crystal	symmetry	system	functional	remark	result	experiment
W3Cr2	P4/mmm	-	DFT-r2SCAN	-	volume 14.2 Å^3/atom	-
orthorhombic GaSeS	Pmna, #53	-	TASK	-	harmonic mean of the directional hole effective masses 0.657 m_e	-
LaMn2Si2C	P4/mmm	spins ferromagnetic	DFT-PBEsol	-	volume 13.6 Å^3/atom	-
orthorhombic IrNi2Cu2	Imm2, #44	-	SCAN+rVV10	-	DOS near EF (about ±0.2 eV) 0.950 states/eV per atom; spin polarisation of the electronic states near the Fermi level -24.06 %; largest atomic spin magnetic moment 0.620 μ_B	-
monoclinic Li4CrFe3O8	P2/m, #10	-	DFT-PBEsol	-	total magnetic moment per atom 0.38 μB per atom	-
tetragonal Rb2CdGeSe4	I-4, #82	-	GW (G₀W₀@r2SCAN)	-	calculated bandgap 3.00 eV	-
monoclinic AgNiI4	C2, #5	-	GAM	-	total magnetic moment per atom 0.00 μB per atom	-
rhombohedral SrCrF6	R-3m, #166	-	DFT-PBEsol	-	volume 12.4 Å^3/atom	volume = 12.52 Å³/atom (diffraction)
rhombohedral FeCu2Au	R-3m, #166	on the lattice of FePd2Au	DFT-PBEsol	-	DOS near EF (about ±0.2 eV) 0.659 states/eV per atom; mean Fermi speed 4.423 10⁵ m/s; spin polarisation of the electronic states near the Fermi level -51.00 %; largest atomic spin magnetic moment 2.837 μ_B; orbital moment m_orb of the most strongly magnetic element 0.086 μ_B	-
hexagonal Mg3La3Pt2Pd	P-62m, #189	+1% biaxial strain in the (0001) plane	DFT-HSE06	-	calculated bandgap 0.00 eV	-
rhombohedral Ge5Si8C	R3m, #160	-	DFT-r2SCAN	-	volume 19.6 Å^3/atom	-
tetragonal SrZrSb	I4/mmm, #139	+2.4% biaxial strain in the (001) plane	LDA (VWN)	-	DOS near EF (about ±0.2 eV) 1.079 states/eV per atom	-
orthorhombic Ba2Fe3O5	Cmmm, #65	-	DFT-PBEsol	-	calculated bandgap 0.00 eV	-
hexagonal Ti2Sn	P63/mmc, #194	+2.4% biaxial strain in the (10-10) plane	DFT-HSE06	-	strain-induced change in total energy 15.58 meV atom⁻¹; half-trace of the in-plane stress tensor (compression negative) 5.434 GPa	-
tetragonal Mn4Co5	I4/mmm, #139	+3.6% uniaxial strain along [100]	DFT-r2SCAN	-	c 2.842 Å; theoretical density 7.718 g/cm3; average distance from each atom to its closest neighbor 2.442 Å; shortest bond length from Co to its first coordination sphere 2.432 Å; maximum distance from Co to its first-shell neighbors 2.587 Å; avg. transverse strain εT -1.185 %	-
cubic MnGa4	Im-3m, #229	+2% biaxial strain in the (110) plane	DFT-r2SCAN	not the ground state	calculated bandgap 0.00 eV	unstrained MnGa4 (Im-3m): band gap = 0 eV (a metal, no gap)